r2SCAN with spin-orbit coupling predicts that Hg2AuS2F (C2) has a spin splitting at the valence edge in r2SCAN of 31 meV, a Rashba coefficient of the valence edge in r2SCAN of 0.14 eV Å, a share of the valence edge's spins on one axis in r2SCAN of 63 %, an overall share of the valence edge's spins on one axis in r2SCAN of 63 % and a spin splitting at the conduction edge in r2SCAN of 12 meV.
r2SCAN+rVV10 predicts that PdVO4 (I4_1md) has a volume of 10.2 Å³ per atom.
PBE gives Ru4OsIr3 (Cmmm) a net moment of 0.00 μB per atom.
r2SCAN+rVV10 gives BiAu3I4Br2 (P-1) a net moment of 0.00 μB per atom.
r2SCAN+U predicts that CoAu2CrO4 (P-3m1) has a density of 10.29 g/cm³ and an energy above competing phases of 10 meV/atom.
HSE06 gives MnFe2S4 (Pc) a largest atomic moment of 4.31 μB, a magnetisation of 0.00 T and a lead of parallel spins over the best other order of -318 meV per magnetic atom.
r2SCAN+U gives CsFeRu2O8 (C2/m) a density of 4.14 g/cm³ and an energy above competing phases of 89 meV/atom.
r2SCAN+rVV10 gives CsBaI3 (Pnma) an energy above competing phases of 25 meV/atom.
r²SCAN gives Li3CuSiO4 (Fmm2) a volume of 9.4 Å³ per atom.
HSE06 predicts that wurtzite ZnO (P63mc) has a volume of 11.9 Å³ per atom. Experiment gives it a volume of 11.90 Å³/atom (293 K, diffraction).
r²SCAN predicts that K3Pt5Au (Imma) has a density of 12.00 g/cm³, an energy above competing phases of 6 meV/atom, a cohesive energy of 4.12 eV/atom and a states at Fermi level of 0.38 per eV per atom.
r²SCAN gives L10 PtCd a shear modulus of 54 GPa and a Young's modulus of 145 GPa.
r²SCAN gives AcCdInO4 (Pca2_1) a volume of 14.8 Å³ per atom.
PBE gives Na3BS3 (R-3c) a density of 1.93 g/cm³, an energy above competing phases of 41 meV/atom and a cohesive energy of 3.59 eV/atom.
r²SCAN predicts that BaCuF4 (R-3) has a net moment of 0.17 μB per atom.
r2SCAN+rVV10 gives Li3MnBi2 (I-42d) a volume of 23.8 Å³ per atom.
PBE gives Li2Ca2(CO3)3 (Cm) a calculated least direct gap of 4.95 eV.
r²SCAN predicts that K2LiLuSb2 (P-4m2) has an energy of formation of -0.87 eV per atom.
r²SCAN gives Lu3CuO5 (R3m) a density of 8.94 g/cm³, an energy above competing phases of 111 meV/atom and a cohesive energy of 6.64 eV/atom.
HSE06 predicts that Sr2ZnWO6 (C2/m) has a calculated band gap of 4.69 eV.
r2SCAN+U predicts that Mg4Co2GeO8 (P4/nmm) has a volume of 10.0 Å³ per atom.
r2SCAN+rVV10 gives Ag5(PO4)Te (P4/nmm) an energy of formation of -0.98 eV per atom.
r2SCAN+U+rVV10 gives ZnMnCl4 (Fdd2) an energy of formation of -1.45 eV per atom.
r2SCAN+U+rVV10 gives LiVCl3 (P6_322) a density of 2.76 g/cm³ and an energy above competing phases of 34 meV/atom.
HSEsol predicts that stibnite (Sb2S3) has a volume of 24.2 Å³ per atom. In experiments on it, the volume is 24.38 Å³/atom (293 K, diffraction).
PBE predicts that Al2SiO4F2 (P2_1/m) has a calculated band gap of 5.72 eV.
r²SCAN gives orthorhombic Fe3B a calculated band gap of 0.00 eV.
r²SCAN gives LiSrAs (P6_3/mmc) an energy of formation of -1.21 eV per atom.
PBE gives Cs3Cl4 (I4/mmm) a calculated band gap of 2.63 eV.
r2SCAN+rVV10 predicts that Li2Mg(CO3)2 (R3) has an energy of formation of -2.09 eV per atom.
HSE06 gives RbSrBi (P4/nmm) a net moment of 0.00 μB per atom.
r²SCAN predicts that BaMnFeAs2 (Cccm) has a largest atomic moment of 3.89 μB, a magnetisation of 0.10 T, a size of the spin polarisation at Fermi level of 89 % and a lead of parallel spins over the best other order of -301.4 meV per magnetic atom.